Simulation summary

[DFT-HSE06] Al2 As1 In4 Sb5 in P3m1, #156, +2% biaxial strain parallel to (0001): theoretical energy band gap = 0.27 eV
[vdW-DF2] F6 Li2 Ti1 in P-31m, #162: hole effective mass mh* harmonically averaged over directions = 2.196 m_e, VRH shear modulus G = 40.76 GPa, isotropic Young's modulus in the Voigt–Reuss–Hill (VRH) scheme = 101.1 GPa, elastic stiffness constant C11 = 110.0 GPa, elastic stiffness constant C12 = 32.75 GPa
[PET-OMat-S (machine-learned potential)] Au1 Cu2 Sn1 in Amm2, #38: formation enthalpy = -0.01 eV/atom
[DFT-HSE06] hexagonal close-packed Ti, +2.4% biaxial strain parallel to (10-10): volume = 17.7 Å^3/atom [experimental value: unstrained Ti (P63/mmc): volume = 17.66 Å³/atom (diffraction)]
[r2SCAN+D3(BJ)] C4 O6 in P21/c, #14, under 4 GPa pressure: lowest zone-centre optic mode frequency (negative when imaginary) = -96.62 cm-1
[HISS] Mo1 O3 Sr1 in C2/m, #12: mean density of states in a window of roughly ±0.4 eV centred on EF = 0.292 states/eV per atom
[r2SCAN+D3(BJ)] wolframite-type MgWO4 in P2/c, +3.38% shear strain between [100] and [010]: E_strain = 1.877 meV per atom, shear stress = 1.668 GPa
[DFT-HSE06] moganite (SiO2) in C2/c, #15, ε_biax = +3% in the (100) plane, all other strains zero: theoretical energy band gap = 7.41 eV [experimental value: unstrained SiO2 (phase not stated): band gap = 9.0 eV (300 K)]
[rSCAN] Bi2ScAlO6 in R3: formation enthalpy = -2.47 eV/atom
[mBEEF] Co5 Cu1 in P-62m, #189: volume = 10.7 Å^3/atom
[DFT-PBEsol] Cu2 Ru1 Ti6 Zn3 in Cmmm, #65: mean density of states in a window of roughly ±0.4 eV centred on EF = 0.870 states/eV per atom, VRH shear modulus G = 43.43 GPa, isotropic Young's modulus in the Voigt–Reuss–Hill (VRH) scheme = 118.5 GPa, largest normal-mode wavenumber at the simulation cell's Brillouin-zone center = 283.1 cm-1, formation energy referenced to the P4/mmm phases of Ti2RuZn and Ti2CuZn = -8.603 meV per atom, isotropic Poisson ratio (VRH) = 0.364
[DFT-PBEsol] As2 Mg1 Sn2 in C2/m, #12: volume = 23.6 Å^3/atom
[DFT-HSE06] Cd1 Hg1 Pb2 S1 Te3 in Pm, #6: theoretical energy band gap = 1.34 eV
[TM] MgNi2Ga in P4/mmm: volume = 12.4 Å^3/atom
[DFT-HSE06] C4 Si1 Ta1 Ti2 in P3m1, #156: mean density of states in a window of roughly ±0.2 eV centred on EF = 0.246 states/eV per atom
[DFT-r2SCAN] RuBiSe in P21/c: ρ = 10.14 g/cm3, average nearest-neighbor distance ⟨dNN⟩ = 2.536 Å, cell parameter a = 6.553 Å, cell parameter along the b axis = 6.447 Å, unit cell dimension c = 6.569 Å, β angle of the conventional unit cell = 113.3 degrees
[DFT-PBEsol] Mg1 S4 Se2 Zn5 in P3m1, #156, +2% biaxial strain parallel to (0001): theoretical minimum direct band gap = 1.536 eV
[PET-MAD-S 1.6 (machine-learned potential)] HfNbTa2Ge2 in Cmcm (remark: without LO-TO splitting): maximum zone-center phonon frequency (no LO-TO splitting) = 263 cm-1
[MACE-MPA-0 (machine-learned potential)] anti-CdI2-type Ta2C, -0.8% biaxial strain parallel to (11-20): volume = 13.7 Å^3/atom [experimental value: unstrained Ta2C (P-3m1): volume = 13.77 Å³/atom (293 K, diffraction)]
[DFT-PBEsol] La2 O5 Si1 in I41/amd, #141: elastic stiffness constant C13 = 87.06 GPa, elastic stiffness constant C33 = 149.9 GPa, elastic stiffness constant C44 = 54.47 GPa, isotropic Poisson ratio (VRH) = 0.318, longitudinal sound velocity vl (polycrystalline) = 6.377 km s⁻¹, S-wave velocity of the polycrystalline material = 3.292 km s⁻¹
[DFT-PBEsol] Ag1 Ti2 Zn1 in I4/mmm, #139: ρ = 7.165 g/cm3, average nearest-neighbor distance ⟨dNN⟩ = 2.760 Å, cell parameter a = 3.903 Å, unit cell dimension c = 8.182 Å, ⟨d⟩ from the Ag site to its 12 NNs = 2.805 Å
[WC] antifluorite Mg2Ge: theoretical energy band gap = 0.28 eV [experimental value: band gap = 0.54 eV (polycrystal)]
[DFT-PBEsol] Cu1 Hf1 Rh2 in P4/mmm, #123: elastic stiffness constant C13 = 182.5 GPa, elastic stiffness constant C33 = 299.8 GPa, elastic stiffness constant C44 = 120.8 GPa, direction-averaged Drude plasma frequency = 4.203 eV, intraband plasma energy for polarisation parallel to the basal plane = 4.517 eV, intraband plasma frequency ωp (E ∥ c) = 3.490 eV
[PET-OMAD-S (machine-learned potential)] Al1 As1 B1 N1 in R3m, #160: incompressibility = 147 GPa
[r2SCAN+rVV10] Pd2AlGa in P4/mmm: mean density of states in a window of roughly ±0.2 eV centred on EF = 0.305 states/eV per atom, mean magnitude of the group velocity on the Fermi surface = 9.905 10⁵ m/s
[PBEsol+SOC] Al1 Ni2 Pt1 in I-4m2, #119: net magnetic moment μ = 0.06 μB per atom
[r2SCAN+SOC] Li1 Ta2 in P21/m, #11: volume = 17.9 Å^3/atom
[DFT-r2SCAN] Ac4 N2 O1 Se2 in Cm, #8: VRH shear modulus G = 22.50 GPa, isotropic Young's modulus in the Voigt–Reuss–Hill (VRH) scheme = 58.65 GPa, largest normal-mode wavenumber at the simulation cell's Brillouin-zone center = 521.6 cm-1, isotropic Poisson ratio (VRH) = 0.303, longitudinal sound velocity vl (polycrystalline) = 3.355 km s⁻¹, S-wave velocity of the polycrystalline material = 1.782 km s⁻¹
[GW (G0W0@HSE06)] YTeBr in Pmmn, +2% biaxial strain in the (001) plane: theoretical energy band gap = 2.79 eV
[OFR2] Al1 P1 S4 in I-4, #82, ε_biax = +1.5% in the (001) plane, all other strains zero: theoretical energy band gap = 2.42 eV
[DFT-HSE06] As1 Cs2 F6 K1 in Fm-3m, #225: theoretical minimum direct band gap = 6.008 eV
[HISS] Y2 Zn2 Zr3 in R3m, #160: volume = 23.1 Å^3/atom